Computed values

Ga2Al3As5 (R3m) was studied in DFT-LDA, where its mean atomic volume equals 22.3 A^3/atom.
Sc2GaAlO6 (P-6m2) (-0.75% biaxial strain in the (10-10) plane) was studied in MACE-MPA-0 (machine-learned potential), where its mean atomic volume equals 10.9 A^3/atom.
Within DFT (PBE), ordered Sn0.5Ge0.5O2 (P21/c) is found to have a mean atomic volume of 10.5 A^3/atom.
Within rev-vdW-DF2, SnReSe4 (P-6m2) is found to have a mean atomic volume of 23.0 A^3/atom.
Within optB88-vdW, TaNbRu2 (P4/mmm) (-0.8% biaxial strain in the (001) plane) is found to have a mean atomic volume of 16.0 A^3/atom.
EuCo9Ge2 (I41/amd) was studied in PBE+U, where its mean atomic volume equals 13.0 A^3/atom.
Within PET-MAD-S 1.6 (machine-learned potential), CuZr (Pm-3m) (+2% biaxial strain in the (111) plane) is found to have a mean atomic volume of 17.6 A^3/atom.
Pd2Ni6Ge7Si (Pm) was studied in SevenNet-0 (machine-learned potential), where its mean atomic volume equals 14.2 A^3/atom.
Within DFT (PBEsol), ReVAsP (P3m1) (at 1.5 GPa) is found to have a mean atomic volume of 14.0 A^3/atom.
Within optB88-vdW, InGaSeTe (P-3m1) (+2% biaxial strain in the (0001) plane) is found to have a mean atomic volume of 32.4 A^3/atom.
Cs2MoTlF6 (Fm-3m) was studied in MACE-MPA-0 (machine-learned potential), where its mean atomic volume equals 22.7 A^3/atom. In experiments on it, the volume is 20.72 Å³/atom (diffraction).
CuScSiO4 (I212121) (at 3 GPa) was studied in r2SCAN meta-GGA, where its mean atomic volume equals 11.2 A^3/atom.
Within DFT (PBE), Sr3Zr2HfO9 (P-3m1) is found to have a mean atomic volume of 14.4 A^3/atom.
Within DFT (PBEsol), HfNbN2 (P4/mmm) is found to have a mean atomic volume of 10.9 A^3/atom.
Within DFT-LDA, ordered NiS0.5Te0.5 (R3m) (-1.2% biaxial strain in the (0001) plane) is found to have a mean atomic volume of 16.1 A^3/atom.
rock-salt ZrC (Fm-3m) was studied in PW91, where its mean atomic volume equals 13.0 A^3/atom. When it is measured, the volume is 12.98 Å³/atom (298 K, diffraction).
Within DFT (PBE), beta-Pt2Si (+2.4% biaxial strain in the (0001) plane) is found to have a mean atomic volume of 15.0 A^3/atom. Experimentally, unstrained Pt2Si (I4/mmm) has a volume of 15.49 Å³/atom (diffraction).
Within DFT (PBE), ordered Si0.75Ge0.25O2 (Pmmm) is found to have a mean atomic volume of 8.5 A^3/atom.
ordered In0.5Ga0.5Se (R3m) (-1% biaxial strain in the (0001) plane) was studied in DFT-LDA, where its mean atomic volume equals 25.5 A^3/atom.
CsRbPtCl6 (F-43m) (at 6 GPa) was studied in PET-OMat-S (machine-learned potential), where its mean atomic volume equals 24.0 A^3/atom.
Within DFT (PBEsol), TiMo3CN3 (P3m1) (+0.8% biaxial strain in the (0001) plane) is found to have a mean atomic volume of 10.0 A^3/atom.
Zn2V2SiO7 (P-421m) was studied in PBE+U, where its mean atomic volume equals 13.3 A^3/atom.
Within DFT (PBEsol), HfZr2TiO8 (P2/m) is found to have a mean atomic volume of 10.4 A^3/atom.
MoReC2S2 (P2/m) was studied in DFT-LDA, where its mean atomic volume equals 13.7 A^3/atom.